Within r2SCAN, Gd4LiPd2Sb (space group I4/mcm, #140) is found to have a maximum on-site magnetic moment of 7.22 μB, a spontaneous magnetization of 0.00 T, an absolute DOS spin polarization at EF of 0.00 % and a FM stabilisation energy against the most favourable competing order of -17 meV per magnetic atom. Al7CrRu8O32 (space group P-1) was studied in r2SCAN (remark: the magnetic order is undecided), where its maximum on-site magnetic moment equals 1.77 μB, its spontaneous magnetization equals 0.00 T and its FM stabilisation energy against the most favourable competing order equals -139 meV per magnetic atom. Within r2SCAN, SbTi3 (space group Pm-3n, #223) is found to have a maximum on-site magnetic moment of 0.59 μB, a spontaneous magnetization of 0.42 T, an absolute DOS spin polarization at EF of 3 % and a FM stabilisation energy against the most favourable competing order of 14 meV per magnetic atom. Al2NZr3 (space group P4132, #213) was studied in r²SCANh (remark: the magnetic order is undecided), where its maximum on-site magnetic moment equals 0.08 μB and its spontaneous magnetization equals 0.07 T. In experiments on Lu2O7V2 (Fd-3m), the ordered moment is 0.97 μB (powder, for V, 5 K, SQUID saturation moment per V) and the net moment is 0.176 μB/atom (at 5 K, by magnetisation measurements, on a polycrystal). Within r²SCAN+U, Lu2O7V2 (space group P-1, #2) is found to have a maximum on-site magnetic moment of 1.24 μB, a spontaneous magnetization of 0.15 T and a FM stabilisation energy against the most favourable competing order of 1 meV per magnetic atom. In experiments on Fe5Si3 (P63/mcm), the ordered moment is 1.55 μB (Mn5Si3 type, for Fe, other of two inequivalent Fe sites) and the saturation magnetisation is 0.75 T. eta-Fe5Si3 was studied in r2SCAN, where its maximum on-site magnetic moment equals 2.46 μB, its spontaneous magnetization equals 0.00 T, its absolute DOS spin polarization at EF equals 0.00 % and its FM stabilisation energy against the most favourable competing order equals -11 meV per magnetic atom. In experiments on NiS (P63/mmc), the ordered moment is 1.7 μB (hexagonal, for Ni, neutron diffraction). alpha-nickel(II) sulfide was studied in r2SCAN, where its maximum on-site magnetic moment equals 1.21 μB, its spontaneous magnetization equals 0.00 T and its FM stabilisation energy against the most favourable competing order equals -272 meV per magnetic atom. Mg3PdAl4(HPO4)4(PO4)4·8H2O (space group P1, #1) was studied in r2SCAN (remark: the magnetic order is undecided), where its maximum on-site magnetic moment equals 1.40 μB, its spontaneous magnetization equals 0.03 T and its FM stabilisation energy against the most favourable competing order equals 0.0 meV per magnetic atom. Within r2SCAN, Nb36O96PdSr5 (space group Pm, #6) (remark: the magnetic order is undecided) is found to have a maximum on-site magnetic moment of 1.18 μB and a spontaneous magnetization of 0.01 T. half-Heusler FeSbTi was studied in r2SCAN, where its maximum on-site magnetic moment equals 2.06 μB, its spontaneous magnetization equals 0.21 T and its absolute DOS spin polarization at EF equals 85 %. Within r2SCAN, 4Hb-TaS2 (space group P63/mmc) is found to have a maximum on-site magnetic moment of 0.29 μB, a spontaneous magnetization of 0.00 T, an absolute DOS spin polarization at EF of 0.00 % and a FM stabilisation energy against the most favourable competing order of -26 meV per magnetic atom. Within r2SCAN, Ba2O3Ru (space group Immm, #71) is found to have a maximum on-site magnetic moment of 1.01 μB, a spontaneous magnetization of 0.00 T and a FM stabilisation energy against the most favourable competing order of -26 meV per magnetic atom. Within r2SCAN, NbZn3 (space group I4/mmm, #139) is found to have a maximum on-site magnetic moment of 0.38 μB, a spontaneous magnetization of 0.00 T, an absolute DOS spin polarization at EF of 0.00 % and a FM stabilisation energy against the most favourable competing order of -8.7 meV per magnetic atom.